DFT results

Within DFT-PBEsol, Ag2Sn (R-3m) is found to have a density of 9.512 g/cm³, a mean distance to the nearest neighbour of 2.872 Å, a lattice constant a of 3.133 Å, a lattice constant c of 20.61 Å and a mean distance from the Sn site to its 12 nearest neighbours of 3.049 Å.

In experiments on PbS (Fm-3m), the density is 7.58 g/cm³ (galena, specific gravity) and a = 5.936 Å (galena). galena (lead monosulfide) (Fm-3m) was studied in DFT-PBEsol, where its density equals 7.727 g/cm³, its mean distance to the nearest neighbour equals 2.951 Å, its lattice constant a equals 5.903 Å and its mean distance from the S site to its 6 nearest neighbours equals 2.951 Å.

Within DFT (r2SCAN), Cs2LiBiCl6 (Fm-3m) is found to have a density of 3.884 g/cm³, a mean distance to the nearest neighbour of 2.831 Å, a lattice constant a of 10.59 Å and a mean distance from the Li site to its 6 nearest neighbours of 2.587 Å.

tetragonal GeIrRuV (P4mm) was studied in DFT (r2SCAN), where its density equals 12.62 g/cm³, its mean distance to the nearest neighbour equals 2.589 Å, its lattice constant a equals 2.858 Å, its lattice constant c equals 6.711 Å and its mean distance from the V site to its 8 nearest neighbours equals 2.673 Å.

Measurements on OsSi (P213) find a density of 13.71 g/cm³ (FeSi type) and a = 4.729 Å. FeSi-type osmium monosilicide was studied in DFT-PBEsol, where its density equals 13.54 g/cm³, its mean distance to the nearest neighbour equals 2.380 Å, its lattice constant a equals 4.749 Å and its mean distance from the Os site to its 13 nearest neighbours equals 2.718 Å.

InVNAs (P3m1) was studied in DFT (r2SCAN) (remark: doubtful), where its density equals 6.102 g/cm³, its mean distance to the nearest neighbour equals 2.178 Å, its lattice constant a equals 3.039 Å, its lattice constant c equals 8.668 Å and its mean distance from the V site to its 3 nearest neighbours equals 1.882 Å.

When Pt2Y (Fd-3m) is measured, a = 7.594 Å (MgCu2 type (C15)). cubic Laves phase Pt2Y was studied in DFT-PBEsol, where its density equals 14.53 g/cm³, its mean distance to the nearest neighbour equals 2.840 Å, its lattice constant a equals 7.595 Å and its mean distance from the Pt site to its 6 nearest neighbours equals 2.685 Å.

Mo2IrCu (P4mm) was studied in DFT (r2SCAN), where its density equals 12.92 g/cm³, its mean distance to the nearest neighbour equals 2.632 Å, its lattice constant a equals 3.195 Å, its lattice constant c equals 5.636 Å and its mean distance from the Ir site to its 14 nearest neighbours equals 2.838 Å.

cubic AlIn3Sb4 (P-43m) was studied in DFT-PBEsol, where its density equals 5.367 g/cm³, its mean distance to the nearest neighbour equals 2.739 Å, its lattice constant a equals 6.428 Å and its mean distance from the Al site to its 4 nearest neighbours equals 2.693 Å.

rhombohedral AgRu (R-3m) was studied in DFT-PBEsol, where its density equals 11.69 g/cm³, its mean distance to the nearest neighbour equals 2.710 Å, its lattice constant a equals 2.710 Å, its lattice constant c equals 13.99 Å and its mean distance from the Ag site to its 12 nearest neighbours equals 2.759 Å.

Measurements on unstrained CoSi2 (fluorite, Fm-3m) find a density of 4.94 g/cm³ (pycnometry). fluorite-type CoSi2 (Fm-3m) (+1.5% uniaxial strain along [001]) was studied in DFT-PBEsol, where its density equals 5.082 g/cm³, its mean distance to the nearest neighbour equals 2.303 Å, its shortest distance from Si to its first shell of neighbours equals 2.303 Å, its longest distance from Si to its first shell of neighbours equals 2.303 Å and its mean transverse strain equals -0.563 %.

In the lab, unstrained NbC (cubic, Fm-3m) shows a density of 7.82 g/cm³ (theoretical (fully dense)). B1 columbium carbide (+1% isotropic strain within the (001) plane) was studied in DFT-PBEsol, where its density equals 7.778 g/cm³, its mean distance to the nearest neighbour equals 2.218 Å, its shortest distance from Nb to its first shell of neighbours equals 2.218 Å, its longest distance from Nb to its first shell of neighbours equals 2.247 Å and its strain normal to the (001) plane equals -0.315 %.